{"compound": "rhombohedral CoHfF6", "space_group": "R-3", "method": "r2SCAN+U", "electron effective mass m_n* (density of states) [m_0]": 23, "effective density of states for electrons at room temperature [cm⁻³]": 2.8e+21, "energy separation to the next conduction band of the same spin [eV]": 1.04, "density of states effective mass of holes [m_0]": 30, "hole effective density of states (Nv) at room temperature [cm⁻³]": 4.1e+21, "splitting between the top valence band and the next same-spin band [eV]": 0.00}
{"compound": "rhombohedral Eu2PBr", "space_group": "R-3m", "method": "r2SCAN+rVV10", "ρλ along the worst axis [×10⁻¹⁶ Ω m²]": 173, "transport spin polarization [%]": 98}
{"compound": "hexagonal Ba3Sr3In2Ga", "space_group": "P-62m", "method": "r2SCAN", "Ba 5d projected DOS at the Fermi level (states/eV per Ba atom)": 0.44, "Sr 4d projected DOS at the Fermi level (states/eV per Sr atom)": 0.32, "In 5s projected DOS at the Fermi level (states/eV per In atom)": 0.012, "In 5p projected DOS at the Fermi level (states/eV per In atom)": 0.66, "Ga 4s projected DOS at the Fermi level (states/eV per Ga atom)": 0.011, "Ga 4p projected DOS at the Fermi level (states/eV per Ga atom)": 0.37}
{"compound": "triclinic SrPS4", "space_group": "P-1", "method": "r2SCAN+rVV10", "band-gap shift per unit pressure [meV/GPa]": -100, "computed band gap volume deformation potential [eV]": 2.66, "computed dE_g^dir/d ln V [eV]": 1.60, "K [GPa]": 26.6}
{"compound": "rhombohedral Rb2MnZr3O8", "space_group": "R3m", "method": "r2SCAN+U", "in-plane (ab) hole effective mass [m_0]": 3.9}
{"compound": "junitoite (CaZn2Si2O7·H2O)", "method": "r2SCAN with spin–orbit coupling", "valence-band spin splitting Δ_v [meV]": 0.00, "spin splitting of the conduction band [meV]": 0.00}
{"compound": "rhombohedral Nb2WSe4S2", "space_group": "R3m", "method": "r2SCAN+rVV10", "modulus of rigidity [GPa]": 29.5, "modulus of elasticity [GPa]": 74.1, "ν": 0.26, "density [g/cm^3]": 6.64, "K [GPa]": 38.9, "Ranganathan–Ostoja-Starzewski anisotropy index": 5.3}
{"compound": "orthorhombic HfAuSi", "space_group": "Pnma", "method": "r2SCAN", "computed band gap in the presence of spin-orbit coupling [eV]": 0.00}
{"compound": "monoclinic PbCd5Cl12", "space_group": "C2/m", "method": "r2SCAN+rVV10", "formation energy from the elements [eV/atom]": -1.41}
{"compound": "tetragonal La7Ni16", "space_group": "I-42m", "method": "r2SCAN", "C11 [GPa]": 132, "C12 [GPa]": 87.2, "C13 [GPa]": 96.1, "C33 [GPa]": 130, "C44 [GPa]": 36.5, "C66 [GPa]": 34.8}
{"compound": "monoclinic NaInI4", "space_group": "P21/c", "method": "r2SCAN+rVV10", "V/N [Å^3/atom]": 41.0, "expt.": "volume 42.34 Å³/atom (diffraction)"}
{"compound": "Ba3Ca2Ag3", "space_group": "Cmcm", "method": "r2SCAN", "formation energy from the elements [eV/atom]": -0.20}
{"compound": "CaHfO3", "space_group": "R-3", "method": "r2SCAN", "computed dE_g^dir/d ln V [eV]": -2.42, "K [GPa]": 137}
{"compound": "monoclinic PdGeSbO6", "space_group": "C2/c", "method": "r2SCAN", "total magnetic moment per atom [μ_B/atom]": 0.11}
{"compound": "monoclinic Zn4In2Ga5", "space_group": "C2/m", "method": "r2SCAN", "plasma frequency [eV]": 5.92, "Fermi velocity v_F (rms) [×10⁵ m/s]": 8.58, "λ × ρ_0 [×10⁻¹⁶ Ω m²]": 13.1, "minimum plasma frequency [eV]": 5.54, "ħω_p (max) [eV]": 6.46, "resistivity scaling figure of merit ρλ for the best axis [×10⁻¹⁶ Ω m²]": 11.8}
{"compound": "orthorhombic CsCuNiF5", "space_group": "Imma", "method": "HSE06", "computed direct gap E_g^dir [eV]": 4.23}
{"compound": "half-Heusler HfIrSb", "space_group": "F-43m", "method": "r2SCAN", "nearest-neighbour bond length d(Hf–Ir) [Å]": 2.73, "nearest-neighbour bond length d(Ir–Sb) [Å]": 2.73}
{"compound": "tetragonal Sc3Pd2", "space_group": "P4/mbm", "method": "r2SCAN", "V/N [Å^3/atom]": 19.8}
{"compound": "rhombohedral Li2CdGeCl6", "space_group": "R3", "method": "r2SCAN", "average Bader charge of Li [e]": 0.92, "average Bader charge of Cd [e]": 1.24, "average Bader charge of Ge [e]": 1.21, "average Bader charge of Cl [e]": -0.71}
{"compound": "YIrAl2", "space_group": "Cmcm", "method": "r2SCAN", "L* (CIELAB colour)": 78, "CIELAB red-green coordinate a*": 1, "color parameter b*": 8, "C* (CIELAB color)": 8}
{"compound": "triclinic CoPaTe2", "space_group": "P1", "method": "r2SCAN+rVV10", "effective mass of electrons at an angle of 18° to [1−10] [m_0]": 0.58, "effective mass of electrons at an angle of 6° to [110] [m_0]": 1.9, "conduction-band effective mass at 17° from the normal to the (001) plane [m_0]": 3.5}
{"compound": "BaCuZnP2", "space_group": "C2/m", "method": "r2SCAN", "ρλ along the worst axis [×10⁻¹⁶ Ω m²]": 205}
{"compound": "orthorhombic Ba2Rh3Sn5", "space_group": "Ibam", "method": "r2SCAN", "5p-projected electron count per Sn site in the occupied bands": 2.8, "occupied Sn 5p band center relative to the Fermi level [eV]": -2.74}
{"compound": "MgCoIr", "space_group": "Imma", "method": "r2SCAN", "abs(C_Q) for Co [MHz]": 44.5, "highest Co NQR frequency [MHz]": 8.66}